DFT results

| Formula | Space group | Case | Method | Remark | Result | lab value |
|---|---|---|---|---|---|---|
| antifluorite Na₂Se | - | sulfur on the selenium site (S_{Se}), 1-in-8 replacement | r2SCAN | - | lattice constant a 6.736 Å; mean distance from the doped site to its 8 nearest neighbours 2.867 Å; change in volume per atom -1.329 % | - |
| AgMnO4 | P21/c | - | r2SCAN | - | lattice constant a 5.566 Å; lattice constant b 8.270 Å; lattice constant c 8.689 Å; density 4.662 g/cm³; mean distance to the nearest neighbour 1.712 Å; β of the conventional cell 126.1 ° | a = 5.64 Å (diffraction, on the paper's own axes), density 4.49 g/cm³ (monoclinic) |
| Ti4Mo3 | C2/m | - | r2SCAN | - | lattice constant a 9.615 Å; lattice constant b 4.466 Å; lattice constant c 5.281 Å; density 7.069 g/cm³; mean distance to the nearest neighbour 2.686 Å; β of the conventional cell 96.73 ° | - |
| trigonal In₂AlN₃ | P3m1, trigonal | oxygen on the nitrogen site (O_{N}) (site 2 of 6), 1-in-18 replacement | r2SCAN | - | lattice constant a 3.390 Å; lattice constant c 16.79 Å; mean distance from the doped site to its 4 nearest neighbours 2.189 Å; change in volume per atom 0.643 % | - |
| tetragonal PtNiRu₂ | P4mm, tetragonal | - | PBEsol | - | lattice constant a 2.666 Å; lattice constant c 7.361 Å; density 14.47 g/cm³; mean distance to the nearest neighbour 2.594 Å; mean distance from Ru to its 12 nearest neighbours 2.641 Å | - |
| orthorhombic La₂TiIr₃Si₄ | C222, orthorhombic | zinc on the silicon site (Zn_{Si}) (site 2 of 3), 1-in-12 replacement | r2SCAN | - | lattice constant a 5.925 Å; lattice constant b 5.924 Å; lattice constant c 10.40 Å; mean distance from the doped site to its 4 nearest neighbours 2.539 Å; change in volume per atom 0.376 % | - |
| cubic Hf₂Rh₆C | Fm3̄m, cubic | - | r2SCAN | - | lattice constant a 7.972 Å; density 12.93 g/cm³; mean distance to the nearest neighbour 2.200 Å; shortest distance between two atoms 2.023 Å | - |
| tetragonal MnIrPtGa | I4̄m2, tetragonal | aluminum on the gallium site (Al_{Ga}), 1-in-8 replacement | r2SCAN | - | lattice constant a 4.044 Å; lattice constant c 6.957 Å; mean distance from the doped site to its 12 nearest neighbours 2.724 Å; change in volume per atom -0.100 % | - |
| rhombohedral RbZn₂BO₃Br₂ | R32, rhombohedral | selenium on the bromine site (Se_{Br}), 1-in-8 replacement | r2SCAN | - | lattice constant a 4.980 Å; lattice constant c 29.64 Å; mean distance from the doped site to its nearest neighbour 2.360 Å; change in volume per atom 0.372 % | - |
| cubic MoZn₆ | Fm3̄m, cubic | - | r2SCAN | - | lattice constant a 7.632 Å | - |
| Ga2Al5P4Sb3 | R3m | Sn substituting for Al (site 1 of 5), 20% Sn | r2SCAN | - | lattice constant a 4.182 Å; lattice constant c 69.66 Å; mean distance from the doped site to its 4 nearest neighbours 2.528 Å; change in volume per atom 4.606 % | - |
| AgCrTiS4 | P2/m | Ni substituting for Cr, 1 in 4 | r2SCAN | - | lattice constant a 5.961 Å; lattice constant b 3.478 Å; lattice constant c 12.65 Å; mean distance from the doped site to its 6 nearest neighbours 2.390 Å; change in volume per atom -1.049 % | - |
| Pb3SnSSe3 | Pmm2 | P substituting for Se (site 2 of 3), 1 in 12 | r2SCAN | doubtful: the cells may differ in a second way, such as a distortion that only some of them made, so their differences needn't come from the stated change | lattice constant a 4.332 Å; lattice constant b 6.061 Å; lattice constant c 8.580 Å; change in volume per atom -1.855 % | - |
| orthorhombic SrCu₂O₃ | Cmmm, orthorhombic | gold on the copper site (Au_{Cu}), 1-in-12 replacement | r2SCAN | - | lattice constant a 3.976 Å; lattice constant b 11.54 Å; lattice constant c 3.502 Å; mean distance from the doped site to its 4 nearest neighbours 2.034 Å; change in volume per atom 1.518 % | - |
| tetragonal ZrNbMn₂ | P4/mmm, tetragonal | - | PBEsol | - | lattice constant a 3.076 Å; lattice constant c 6.200 Å; density 8.325 g/cm³; mean distance to the nearest neighbour 2.647 Å; shortest distance between two atoms 2.623 Å | - |
| monoclinic BeP₂ | C2/c, monoclinic | vanadium on the phosphorus site (site 1 of 5), 1-in-16 replacement | HSE06 | - | lattice constant a 10.07 Å; lattice constant b 10.04 Å; lattice constant c 7.960 Å; mean distance from the doped site to its 4 nearest neighbours 2.417 Å; change in volume per atom 1.958 % | - |